compound  symmetry  case  functional  remark  result  experiment
Ta3ZrSi4Te4  I4mm, no. 107  -1.2% isotropic strain within the (001) plane  r2SCAN+D3(BJ)  -  ε_zz (z normal to the (001) plane) 0.892 %  -
ordered Hg0.125Zn0.875S0.75Te0.25  P3m1, no. 156  -  PET-OMat-S+D3(BJ) (machine-learned potential)  -  arithmetic mean of the Voigt and Reuss shear moduli 25.14 GPa; modulus of elasticity (Hill average) 66.45 GPa; elastic constant C11 94.83 GPa; elastic constant C12 45.91 GPa; elastic constant C13 39.49 GPa; elastic constant C33 120.2 GPa  -
Al3PAs2  Cmc21  -  GFN1-xTB (tight binding)  -  V/N 21.5 Å3/atom  -
SnIn2ZnN4  I-4, no. 82  -  TM  -  V/N 14.6 Å3/atom  -
Pd3Mo  I4/mmm, no. 139  -  SCAN+rVV10  -  V/N 14.6 Å3/atom  -
Al3Ga4P7  R3m, no. 160  -  HISS  -  V/N 20.1 Å3/atom  -
Mo5Sc  C2/m, no. 12  pressure: 6 GPa  PBEsol+DMFT  -  highest long-lived on-site d-electron moment in the paramagnetic (PM) phase 0.082 μ_B; largest equal-time local magnetic moment of any d shell 1.761 μ_B; quasiparticle mass enhancement factor m*/m_b 1.082  -
MnAu2GeSe4  I-42m, no. 121  -  DFT-LDA  -  magnetization M 0.59 μ_B/atom  -
CaLa2TiO6  C2/m  -  vdW-DF2  doubtful: it includes the strain energy of another functional's geometry  ΔH_f -3.65 eV per atom  -
ordered Mg0.75Cd0.25Se  P-4m2, no. 115  -  PBEsol+SOC  -  V/N 26.6 Å3/atom  -
Pt2Nb  I4/mmm, no. 139  -  GAM  -  V/N 16.5 Å3/atom  Pt2Nb (Immm): volume 15.60 Å³/atom (diffraction)
MoN  P63/mmc, no. 194  -2.4% isotropic strain within the (10-10) plane  rMS-RPBEl  -  V/N 9.7 Å3/atom  unstrained MoN (P63mc): volume 10.01 Å³/atom (diffraction)
ordered HgBr1.5I0.5  Cm, no. 8  -  DFT-LDA  without LO-TO splitting  highest-frequency Γ mode without LO–TO splitting 206 cm-1  -
BeAu2SiTe4  I-4  on the lattice of BeAg2SiTe4  HSE  -  theoretical direct gap E_g,dir 0.858 eV  -
Al2InBN4  P-42m, no. 111  -  HSE06+BSE  -  refractive index n at 589 nm with electron-hole interaction 2.434  -
ordered In0.75Al0.25Sb0.5As0.5  C2, no. 5  pressure: 1 GPa  GLLB-SC  -  theoretical direct gap E_g,dir 0.644 eV  -